DFT results

## ordered Zr0.75Ti0.25Sb (#187), P-6m2 order with 0% unlike pairs
MACE-MPA-0 (machine-learned potential) results
volume: 23.9 Å³/atom

## KGaGeO4 (I-4)
r2SCAN meta-GGA results
volume: 16.1 Å³/atom

## VW2Si6 (#71), at 12 GPa
PET-OMAD-S (machine-learned potential) results
volume: 12.4 Å³/atom

## ZnTe (zinc telluride) (#62)
DFT (PBEsol) results
volume: 29.3 Å³/atom
measured: ZnTe (F-43m): volume 28.22 Å³/atom (diffraction)

## Sb4S3 (#166)
r2SCAN+D3(BJ) results
volume: 26.2 Å³/atom

## HgCu8 (#139)
SevenNet-l3i5 (machine-learned potential) results
volume: 13.0 Å³/atom

## Ni6Ag2SnPb11 (#6)
HSE06 hybrid DFT results
volume: 22.3 Å³/atom

## V3GeN (#63)
DFT (PBEsol) results
volume: 11.5 Å³/atom

## RuCuP (F-43m)
DFT (PBEsol) results
volume: 13.3 Å³/atom

## In2SnBr2I4 (#12)
r2SCAN meta-GGA results
volume: 39.0 Å³/atom

## C27H22N2O (#2), at 1 GPa
rVV10 results
volume: 8.4 Å³/atom
measured: C27H22N2O (P-1) at ambient pressure: volume 9.21 Å³/atom (110 K, diffraction)

## InGa6N4As3 (#160), +1% biaxial strain in the (0001) plane
HSE12s results
volume: 16.6 Å³/atom

## SrCuTeO6 (#162)
SevenNet-l3i5 (machine-learned potential) results
volume: 14.5 Å³/atom

## CoGe2 (P42/mnm), +1% biaxial strain in the (001) plane
HSE06 hybrid DFT results
volume: 16.4 Å³/atom

## Sn5CdTe6 (C2/m)
SG4 results
volume: 30.0 Å³/atom

## Mo3W3Si2 (R32), +2% biaxial strain in the (0001) plane
HSEsol+SOC results
volume: 14.6 Å³/atom

## Cd2Al3GaSe8 (C2)
DFT (PBEsol) results
volume: 25.3 Å³/atom

## Nb7Pt (#139)
MACE-MPA-0 (machine-learned potential) results
volume: 17.8 Å³/atom

## BaCaAsBr (R-3m)
DFT (PBEsol) results
volume: 33.6 Å³/atom

## Ta3Ni4 (#139), -0.8% biaxial strain in the (110) plane
r2SCAN meta-GGA results
volume: 13.5 Å³/atom

## VSn2S2Se4 (#12)
r2SCAN+rVV10 results
volume: 23.7 Å³/atom

## ordered Sn0.125Ge0.25Si0.625 (#25)
SCAN+rVV10 results
volume: 22.1 Å³/atom

## Pt10FeNi (#10)
HSE06 hybrid DFT results
remark: not the ground state; doubtful
volume: 15.0 Å³/atom

## BaLuTe2Cl (#123)
r2SCAN meta-GGA results
volume: 35.2 Å³/atom